Computed values

formula, symmetry, system, experimental value, theory, remark, computed lowest direct bandgap [eV]
8H-zinc sulfide, P6_3mc, "+2% biaxial strain in the (0001) plane, other dimensions held", "unstrained ZnS (8H, P63mc): band gap = 3.83 eV", GLLB-SC, -, 3.471
Ga3AlP4 (gallium aluminum phosphide), Amm2, -2% biaxial strain in the (001) plane, -, PBE0@PBE, -, 3.075
Pb3S2Se, P31m, -, -, HSE06@PBE, -, 1.667
titanium dioxide, Pca2_1, on the lattice of ZrO2, "unstrained TiO2 (anatase, I41/amd): smallest direct gap = 3.5 eV", r2SCANh, -, 3.454
Ba2ScTaO6, P4/mmm, -, "Ba2ScTaO6 (Fm-3m): band gap = 4.66 eV (powder, diffuse reflectance)", GW (G0W0 from PBEsol), -, 2.780
cubic gallium nitride, -, at 10 GPa, "GaN (zincblende, F-43m) at ambient pressure: band gap = 3.3 eV (0 K, direct)", PBE, -, 2.086
Ba2HfZrO6 (barium hafnium zirconium oxide), Fm-3m, -, -, HSE06@PBE, -, 5.127
indium monoselenide, -, "two-dimensional (2D) nanosheet, +1.5% biaxial strain in its plane", -, HSE06@PBE, -, 1.796
MgZn3Cd2O6, Cm, -1% biaxial strain in the (100) plane, -, PW91, -, 0.666
hexagonal tungsten disilicide, P6_222, "-4.5% biaxial strain in the (0001) plane, other dimensions held", -, HSE06, -, 1.214
Li3Bi, P63/mmc, -, -, HSE06@PBE, -, 1.521
GeBiSb3Te7, P3m1, "+1.5% biaxial strain in the (0001) plane, other dimensions held", -, rev-vdW-DF2, -, 0.180
InGaP2 (indium gallium phosphide), P3m1, -3% biaxial strain in the (0001) plane, "unstrained Ga0.5In0.5P (alloy, F-43m): band gap = 1.9 eV (298 K, direct, random alloy (disordered Ga/In))", GW (G0W0 from PBE), -, 1.499
BaPbTi2O6 (barium lead titanium oxide), I4mm, +0.8% biaxial strain in the (001) plane, -, optB88-vdW, -, 2.059
GeSi2O6, C222, +1% uniaxial strain along [001], -, PBE0, -, 7.424
LaH2F, P4/mmm, -, -, PBEsol, -, 2.064
SrZrO2S, P4/mmm, -, -, LDA, -, 2.303
Ba4CaZr5O15 (barium calcium zirconium oxide), Cmmm, -, -, r2SCAN0, -, 5.970
GaAlBP3, C222_1, on the lattice of GaAlBAs3, -, HSE06@PBE, -, 2.054
MgZn3O4 (magnesium zinc oxide), P3m1, -, "Mg0.25Zn0.75O (alloy, wurtzite, P63mc): band gap = 3.8 eV (film, 300 K, optical absorption)", PBEsol, -, 1.012
YAl7N8 (yttrium aluminum nitride), P4/mmm, at 1.5 GPa, -, HSE06@PBE, -, 1.653
w-boron nitride, P6_3mc, +1.5% biaxial strain in the (0001) plane, "BN (hexagonal layered, P63/mmc): smallest direct gap = 6.36 eV (film, 300 K, photocurrent excitation spectroscopy)", PBE, -, 8.010
Ba2YbSbO6, Fm-3m, -, -, PBE0, 4f levels left out, 5.669
Ge2As2Te5, P-3m1, +3% biaxial strain in the (0001) plane, -, HSE06@PBE, "doubtful: the step to a band edge, which was taken from another method's bands, may not hold here", 0.534